DFT results

compound; symmetry; theory; calculated band gap [eV]; observed
Ge₂Cl; P-3m1; HSE06 hybrid DFT; 1.01; -
Cd₃Ca₄H; I-4m2; r2SCAN meta-GGA; 0.00; -
CuNb₄Ti; P4/nmm; r2SCAN meta-GGA; 0.00; -
La₂CaGeCl₄; P-3m1; an optimally tuned hybrid with spin-orbit coupling; 0.78; -
Ga₂PdSe₄; I4/m; DD-r2SCANH with spin-orbit coupling; 2.15; -
LiWO₃(OH)·H₂O; P2₁; HSE06 hybrid DFT; 3.74; -
LaLi₂KF₆; P4/mmm; r2SCAN meta-GGA; 6.14; -
Ba₂GeS₃F₂; Pnma; HSE06 hybrid DFT; 3.79; -
TiZr₇O₁₆; P1; HSE06 hybrid DFT; 4.82; -
Ni₂KS₃; R-3m; HSE06 hybrid DFT; 1.45; -
kesterite copper zinc germanium sulfide; -; r2SCAN meta-GGA; 1.02; band gap = 2.11 eV (10 K, optical transmission)
2H beta-gallium selenide; -; rev-vdW-DF2; 0.68; band gap = 2.0 eV